{"formula": "RuMnO4 (ruthenium manganese oxide)", "sg": "Cmmm, no. 65", "xc": "optB86b-vdW", "remark": "doubtful: it includes the strain energy of another functional's geometry", "heat of formation [eV/atom]": -1.55}
{"formula": "BrInSb2Se4", "case": "nanosheet", "xc": "DFT (PBEsol)", "electron affinity [eV]": 4.45}
{"formula": "zinc-blende Sn0.5Ge0.5", "xc": "PET-OMAD-S (machine-learned potential)", "mean atomic volume [Å³/atom]": 28.5}
{"formula": "marcasite-type RuSb2", "sg": "Pnnm", "xc": "DFT (PBE)", "a [angstrom]": 6.019, "cell length b [angstrom]": 6.743, "c lattice constant [angstrom]": 3.223, "measured": "a = 5.951, b = 6.674, c = 3.179 Å (diffraction, on the paper's own axes)"}